Calculated properties

Sc3InN4 [Pm-3m]; GGA-PBEsol (remark: without LO-TO splitting); top zone-centre optical mode 531 1/cm
orthorhombic NbB$_4$ (niobium boride) [Immm, orthorhombic]; PET-OMat-S (machine-learned potential); enthalpy of formation -0.04 eV per atom
tetragonal intermetallic Zr$_8$Co$_2$CuNi [P422, tetragonal]; EAM (force field); G$_{VRH}$ 34.97 GPa; VRH-averaged elastic modulus E 95.91 GPa; elastic constant C$_{11}$ 148.9 GPa; elastic constant C$_{12}$ 125.9 GPa; elastic constant C$_{13}$ 101.2 GPa; elastic constant C$_{33}$ 165.7 GPa
orthorhombic BiCdEuK$_2$Sb [I2$_1$2$_1$2$_1$, orthorhombic]; r²SCAN; minimum optical phonon frequency ω$_{min}$ at the Γ point (imaginary modes negative) 44.87 1/cm
cubic intermetallic PdCu$_4$Sn [F$\bar{4}$3m, cubic]; GGA-PBEsol; ρ 9.867 g/cc; ⟨d$_{NN}$⟩ 2.559 Å; a 6.859 Å; avg. NN distance at the Pd site (16 neighbors) 2.874 Å
monoclinic Sc$_3$HfTa$_2$P$_6$ (scandium hafnium tantalum phosphide) [C2/m, monoclinic], on the lattice of Sc3HfZr2P6; HSE06; calculated band gap E$_g$ 0.00 eV
BaSrBiTaO6 [Cm]; LC-ωPBE+SOC; minimum optical phonon frequency ω$_{min}$ at the Γ point (imaginary modes negative) 36.27 1/cm
rhombohedral EuIrGe$_2$ (europium iridium germanide) [R$\bar{3}$m, rhombohedral]; GGA-PBEsol (remark: doubtful: differences from other cells or methods may come from unequal k-meshes, smearings or other settings); G$_{VRH}$ 34.72 GPa; VRH-averaged elastic modulus E 93.25 GPa; elastic constant C$_{11}$ 208.3 GPa; elastic constant C$_{12}$ 114.8 GPa; elastic constant C$_{13}$ 62.55 GPa; elastic constant C$_{33}$ 96.27 GPa
cubic SiH$_4$ (silane) [I$\bar{4}$3m, cubic]; HSE06+D3 (remark: doubtful: two programs disagree under rev-vdW-DF2); volume per atom 14.1 A^3/atom
cubic C (carbon) [Fd$\bar{3}$m, cubic], +2.4% biaxial strain in the (110) plane, other dimensions held; CAM-B3LYP; calculated band gap E$_g$ 8.39 eV; vs experiment: unstrained C (diamond, Fd-3m): band gap = 5.45 eV (298 K)
rhombohedral Ba$_3$NiO$_4$ (barium nickel oxide) [R$\bar{3}$c, rhombohedral], +1.2% uniaxial strain along [11-20]; GGA-PBEsol; minimum optical phonon frequency ω$_{min}$ at the Γ point (imaginary modes negative) 58.85 1/cm
ReMoS3Te [P3m1]; r2SCAN+rVV10; volume per atom 19.3 A^3/atom
α-PbO2-type tin dioxide [Pbcn, orthorhombic], +1.8% shear strain between [010] and [100]; rev-vdW-DF2; calculated E$_g$ (direct) 0.767 eV; vs experiment: SnO2 (Pbcn): band gap = 3.74 eV (film, optical transmission)
MgAgP [P4/nmm]; PET-MAD-S 1.6 (machine-learned potential); elastic constant C$_{44}$ 37.05 GPa; VRH Poisson's ratio 0.314; polycrystalline longitudinal elastic wave velocity v$_l$ 5.052 km/s; transverse acoustic velocity v$_T$ in polycrystalline form 2.631 km/s; Debye temperature from elastic constants 336.8 K
Pd2GaSi [P4/mmm]; r²SCAN; ρ 9.044 g/cc; ⟨d$_{NN}$⟩ 2.612 Å; a 3.020 Å; cell length c 6.255 Å; avg. NN distance at the Pd site (13 neighbors) 2.781 Å
tetragonal MgZn$_2$WN$_4$ (magnesium zinc tungsten nitride) [I$\bar{4}$2m, tetragonal]; LDA; volume per atom 12.0 A^3/atom
cubic K$_7$NaSe$_4$ (potassium sodium selenide) [P$\bar{4}$3m, cubic]; PET-OMAD-S (machine-learned potential); bulk modulus B 18 GPa
orthorhombic intermetallic NiPdAgIn [Pmmm, orthorhombic]; HSE06; minimum optical phonon frequency ω$_{min}$ at the Γ point (imaginary modes negative) 91.38 1/cm
anti-CdI2-type dititanium oxide, +2% uniaxial strain along [1-100]; HSE06; minimum optical phonon frequency ω$_{min}$ at the Γ point (imaginary modes negative) 176.6 1/cm
tetragonal CaSnAs$_2$ (calcium tin arsenide) [I$\bar{4}$2d, tetragonal]; vdW-DF-cx (remark: doubtful: it relaxed to a cell whose proportions differ from the given one's by over 8%); enthalpy of formation -0.47 eV per atom
Zr2Pt2GeSi [R3m]; GGA-PBEsol; electron effective mass 1.13 m_0
monoclinic intermetallic Ag$_2$Cu$_3$Al$_2$ [C2/m, monoclinic], -2% uniaxial strain along [001]; PET-MAD-S 1.6 (machine-learned potential); minimum optical phonon frequency ω$_{min}$ at the Γ point (imaginary modes negative) 89.78 1/cm
hexagonal intermetallic AgRu$_2$ [P6$_3$/mmc, hexagonal]; GGA-PBEsol; basal-plane ρ$_e$-ph at 300 K 21.92 uOhm cm; phonon contribution to the c-axis resistivity at 300 K 33.30 uOhm cm; e-ph coupling constant 1.085; electronic mean free path at T = 300 K 3.246 nm
beta-cristobalite SiO2 [I-42d], +3% shear strain between [110] and [001]; HSE06; ⟨d$_{NN}$⟩ 1.609 Å; shortest Si–neighbor distance in the first coordination shell 1.609 Å; longest Si bond length in the first coordination shell 1.610 Å